{"formula": "HfSiGe2O8", "sg": "P-1", "xc": "DFT (PBE)", "crystallographic density D_x [g/cm^3]": 6.625, "mean NN distance [angstrom]": 1.865, "lattice constant a [angstrom]": 4.525, "lattice constant b [angstrom]": 5.374, "c-axis length [angstrom]": 5.374, "mean bond length between the Hf site and its 6 nearest neighbours [angstrom]": 2.059}
{"formula": "CuAl2", "sg": "P-3m1", "xc": "revPBE", "cell volume per atom [Å^3/atom]": 15, "experiment": "CuAl2 (I4/mcm): volume = 14.96 Å³/atom (diffraction)"}
{"formula": "AlInPAs", "sg": "Pmm2", "case": "biaxially strained by -4.5% in the (001) plane", "xc": "GW (G0W0 from PBEsol)", "computed VBM–CBM gap [eV]": 1.2}
{"formula": "SrAl2HfO6", "sg": "P4/mmm", "case": "at 1.5 GPa", "xc": "DFT (PBEsol)", "hole conductivity effective mass (directional harmonic mean) [m0]": 0.826}
{"formula": "Ga2Zn4O7", "sg": "P63/mmc", "xc": "DFT (PBEsol)", "electron band mass [m0]": 0.18}
{"formula": "Ge2Sc2Te5", "sg": "Cm", "xc": "rSCAN", "remark": "doubtful: it includes the strain energy of another functional's geometry", "formation energy per atom [eV per atom]": -0.8}
{"formula": "MnS2", "sg": "Pa-3", "case": "treated as non-magnetic", "xc": "DFT (r2SCAN)", "cell volume per atom [Å^3/atom]": 14}
{"formula": "SnLiMg", "sg": "F-43m", "case": "uniaxially strained by +3% along [111], zero transverse strain", "xc": "DFT (PBEsol)", "near-Fermi-level density of states (DOS, window half-width ≈ 0.2 eV) [states/eV per atom]": 0.443, "Fermi velocity averaged over the Fermi surface [10⁵ m/s]": 8.165, "strain energy per atom [meV per atom]": 2.717}
{"formula": "Ni2Fe3", "sg": "P4/mmm", "xc": "DFT (PBEsol)", "magnetization M [μB/atom]": 1.7, "experiment": "Fe0.6Ni0.4 (alloy, Fm-3m): saturation moment per atom = 1.673 μB (5 K, SQUID magnetometry)"}
{"formula": "Pb3Si", "sg": "P-4m2", "case": "at the lattice parameters of Sn3Si", "xc": "DFT (PBEsol)", "mean NN distance [angstrom]": 2.663, "mean bond length between the Pb site and its 4 nearest neighbours [angstrom]": 2.754}
{"formula": "Cs2AgSbCl6 double perovskite", "sg": "Fm-3m", "case": "+3.6% shear strain between [110] and [001]", "xc": "DFT (PBEsol)", "remark": "without LO-TO splitting", "highest optical phonon frequency at Γ [cm-1]": 269, "experiment": "unstrained Cs2AgSbCl6 (Fm-3m): highest zone-centre phonon = 288 cm⁻¹ (powder, Raman)"}
{"formula": "TiZrPb2O6", "sg": "Amm2", "xc": "DFT (PBE)", "lattice constant a [angstrom]": 4.026, "lattice constant b [angstrom]": 8.028, "c-axis length [angstrom]": 8.880, "crystallographic density D_x [g/cm^3]": 7.515, "mean NN distance [angstrom]": 2.039, "shortest Pb–neighbor distance in the first coordination shell [angstrom]": 2.450}